According to r2SCAN+rVV10, NbBa$_{3}$P$_{4}$ (space group Pnma, #62) has an enthalpy of formation of -1.16 eV per atom.
At the r2SCAN+U level, UKCsCl$_{6}$ (space group P$\bar{3}$1c, #163) shows a magnetisation μ$_{0M}$ of 0.064 T.
According to HSE06, C$_{16}$H$_{8}$F$_{2}$N$_{2}$O$_{2}$ (space group P2$_{1}$/c, #14) has a calculated min. direct gap of 1.56 eV and a calculated E$_{gap}$ with SO coupling of 1.46 eV. Measurements on C16H8F2N2O2 (P21/c) find an optical gap of 1.66 eV (film, 20 nm, UV-vis absorption).
At the r2SCAN+rVV10 level, C$_{10}$H$_{10}$N$_{2}$O (space group P$\bar{1}$, #2) shows an electron DOS effective mass of 5.7 m_0, a conduction band effective density of states N$_{c}$ at 300 K of 3.4e+20 cm^-3, an energy offset of the second conduction band from the first of 0.11 eV, a hole effective mass of 6.4 m_0, a valence-band density-of-states effective mass of 12 m_0 and an effective density of states in the valence band at 300 K of 1e+21 cm^-3.
According to r2SCAN, ZnTiTeO6 (space group P-31c) has an absolute value of the nuclear quadrupole coupling constant of oxygen of 6.01 MHz and a highest O NQR frequency of 1.68 MHz.
According to r2SCAN, BaSr3Au (space group Pm-3m) has an ε$_{2}$ at 0.5 eV excluding the intraband (Drude) term of 47, an ε$_{2}$ at 0.75 eV excluding the intraband (Drude) term of 40, an ε$_{2}$ at 1 eV excluding the intraband (Drude) term of 26, an ε$_{2}$ at 1.25 eV excluding the intraband (Drude) term of 14, an ε$_{2}$ at 1.5 eV excluding the intraband (Drude) term of 14 and an ε$_{2}$ at 2 eV excluding the intraband (Drude) term of 8.6.
At the r2SCAN+U+rVV10 level, VTl$_{4}$Br$_{7}$ (space group C2/m, #12) shows a magnetic moment per atom of 0.00 μB per atom.
According to r2SCAN, Cu$_{4}$LaGe$_{2}$ (space group Cmmm, #65) has a shortest Cu–Ge distance of 2.42 Å and a shortest La–Ge distance of 3.24 Å.